half-Heusler LaPdBi / PET-OMAD-S (machine-learned potential) / bulk modulus: 65 GPa
Ga2SSe2 in No. 109 / PBEsol / hole mass (harmonic mean over directions): 0.382 m_e / shear modulus (Hill average): 11.19 GPa / Young's modulus (Hill average): 29.53 GPa / elastic constant C11: 72.66 GPa / elastic constant C12: 13.57 GPa
indium(III) antimonide, biaxially strained by +1% in the (001) plane / PET-OMAD-S+D3(BJ) (machine-learned potential) / volume: 33.7 Å³/atom [lab value: unstrained InSb (F-43m): volume 33.98 Å³/atom (diffraction)]
MoIr2Zn in No. 123 / rMS-RPBEl / formation energy: -0.28 eV/atom
La3ScO in No. 221 / PET-OMAD-S (machine-learned potential) / shear modulus (Hill average): 16.22 GPa / Young's modulus (Hill average): 44.24 GPa / elastic constant C11: 83.01 GPa / elastic constant C12: 39.64 GPa / elastic constant C44: 13.34 GPa / Poisson's ratio (Hill average): 0.364
Y2Mn2IrRuGe4 in No. 21 / HSE06 / formation energy: -0.71 eV/atom
SrIrFeB2 in No. 119 / HSE06 (remark: doubtful; without LO-TO splitting) / highest zone-center phonon: 597 cm-1
Ba2GaNbO6 in No. 225 / GW (G₀W₀@HSE06) / calculated band gap: 5.25 eV
MoFe2Al in No. 225 / r2SCAN (remark: not the ground state; doubtful) / formation energy: 0.02 eV/atom
Sr2CaInC in P4/mmm / HSE06 / volume: 30.9 Å³/atom
Li4Br2IClF4 in No. 38 / PBEsol (remark: doubtful) / hole mass (harmonic mean over directions): 1.012 m_e
KLaGe2O6 in No. 44 / BEEF-vdW / lowest optical phonon at the zone centre (negative if imaginary): 38.84 cm⁻¹